Q: What does hybrid DFT (HSE06) give for WCrN [P4/nmm]?
A: The D(E) averaged from about 0.2 eV below to about 0.2 eV above E_F is 0.322 states/eV per atom, the modulus of rigidity (Hill average) is 177.1 GPa, the modulus of elasticity (Hill average) is 456.9 GPa, the elastic tensor component C11 is 659.5 GPa, the elastic tensor component C12 is 345.9 GPa and the elastic tensor component C13 is 169.1 GPa.

Task: estimate the PET-OMAD-S (machine-learned potential) result for tetragonal Ga7PSb6 [I-4m2] (remark: without LO-TO splitting).
Answer: highest-frequency Γ mode without LO–TO splitting 303 cm-1

Task: estimate the SG4 result for hexagonal ruthenium monoboride [P-6m2] ((10-10) in-plane biaxial strain of +2%, no out-of-plane cell relaxation) (remark: without LO-TO splitting).
Answer: highest-frequency Γ mode without LO–TO splitting 521 cm-1

Task: estimate the DFT-LDA result for CoNiCu [I4mm].
Answer: formation energy from the elements 0.07 eV/atom

Task: estimate the hybrid DFT (HSE06) result for tetragonal Ta3Cr [P4/mmm].
Answer: formation energy from the elements 0.23 eV/atom

Experiment gives unstrained SiC (phase not stated) a density of 3.21 g/cm³ (300 K).
Q: What does DFT (PBEsol) give for orthorhombic silicon carbide [Imm2] (+2.25% (010) biaxial strain)?
A: The a-axis length is 3.154 Å, the unit-cell parameter b is 9.274 Å, the c-axis lattice parameter is 4.602 Å, the ρ_calc is 2.967 g/cm³, the average nearest-neighbor distance ⟨d_NN⟩ is 1.766 Å and the d_min(Si–first shell) is 1.933 Å.

Task: estimate the DFT (r2SCAN) result for orthorhombic TaRh2B4 [Immm] (+1.5% axial strain in the [001] direction) (remark: without LO-TO splitting).
Answer: highest-frequency Γ mode without LO–TO splitting 722 cm-1

Q: What does DFT (PBEsol) give for orthorhombic InAlPAs [Pmm2]?
A: The formation energy from the elements is -0.34 eV/atom.

Q: What does hybrid DFT (HSE06) give for tetragonal RuIn3 [P4_2/mnm]?
A: The volume is 22.3 Å³ per atom.

Task: estimate the DFT (PBEsol) result for InAl4Sb5 [I-4].
Answer: elastic tensor component C13 38.99 GPa, elastic tensor component C33 76.67 GPa, elastic tensor component C44 34.95 GPa, VRH Poisson's ratio 0.275, estimated Vickers hardness (empirical correlation) 4.112 GPa and v_L (polycrystal) 4.378 km s⁻¹

Task: estimate the PBEsol+D3(BJ) result for Ga2AlNP2 [I-4m2] (remark: doubtful: it includes the strain energy of another functional's geometry).
Answer: formation energy from the elements -0.31 eV/atom

Q: What does DFT (PBEsol) give for orthorhombic Ba3BrCl5 [Amm2]?
A: The relative permittivity ε_r (electronic contribution, averaged over directions) is 3.463 and the orientationally averaged refractive index in the long-wavelength limit is 1.861.

Task: estimate the WC result for orthorhombic BaPtSbGe2 [Fmm2].
Answer: D(E) averaged from about 0.4 eV below to about 0.4 eV above E_F 0.282 states/eV per atom

Q: What does hybrid DFT (HSE06) give for tetragonal PbGe5 [P-4m2]?
A: The elastic tensor component C33 is 97.62 GPa, the elastic tensor component C44 is 46.05 GPa, the VRH Poisson's ratio is 0.237, the v_L (polycrystal) is 4.214 km s⁻¹, the polycrystalline shear wave velocity is 2.474 km s⁻¹ and the Θ_D (elastic) is 276.8 K.

Q: What does DFT (r2SCAN) give for Ag2Al2Se2TeS [P1] (at 4 GPa) (remark: without LO-TO splitting)?
A: The highest-frequency Γ mode without LO–TO splitting is 446 cm-1.

Q: What does HISS give for monoclinic MgZn3S2Te2 [C2]?
A: The calculated smallest direct gap is 3.104 eV.

In experiments on ScTe (P63/mmc), a = 4.12, c = 6.748 Å (NiAs type) and the density is 5.65 g/cm³ (hexagonal, 298 K).
Task: estimate the DFT (r2SCAN) result for NiAs-type ScTe [P63/mmc].
Answer: a-axis length 4.142 Å, c-axis lattice parameter 6.909 Å, ρ_calc 5.583 g/cm³ and average nearest-neighbor distance ⟨d_NN⟩ 2.950 Å

In experiments on InSe (γ, R3m) at ambient pressure, the thermal conductivity is 1.74 W/(m K) (along c) and the thermal conductivity is 8.5 W/(m K) (in the basal plane).
Task: estimate the r2SCAN+D3(BJ) result for epsilon-indium monoselenide (under an applied pressure of 6 GPa) (remark: doubtful: two programs disagree under rev-vdW-DF2).
Answer: average lattice thermal conductivity at 300 K 6.835 W m-1 K-1, lattice thermal conductivity κ_⊥ (normal to c) at 300 K 7.699 W m-1 K-1 and isotropic average of the lattice thermal conductivity tensor at 300 K in the absence of isotopic disorder 6.955 W m-1 K-1

Task: estimate the DFT (PBEsol) result for tetragonal AuGaSnS4 [I-4].
Answer: bulk modulus K 36 GPa

Q: What does DFT (r2SCAN) give for trigonal HgCd3SeTe3 [P3m1]?
A: The formation energy from the elements is -0.50 eV/atom.

In experiments on unstrained BaTiO3 (R3m), the volume is 12.84 Å³/atom (diffraction).
Q: What does TPSS give for rhombohedral BaTiO3 [R3m] (+0.8% biaxial strain in the (11-20) plane)?
A: The volume is 13.0 Å³ per atom.

Q: What does DFT (r2SCAN) give for trigonal ScAl5N6 [P31m]?
A: The calculated VBM–CBM gap is 4.34 eV.

Q: What does DFT-LDA give for HfMnGa [I4mm]?
A: The volume is 14.6 Å³ per atom.

Task: estimate the DFT (r2SCAN) result for tetragonal Al4CN2O [I-42m] (under an applied pressure of 9 GPa) (remark: without LO-TO splitting).
Answer: highest-frequency Γ mode without LO–TO splitting 884 cm-1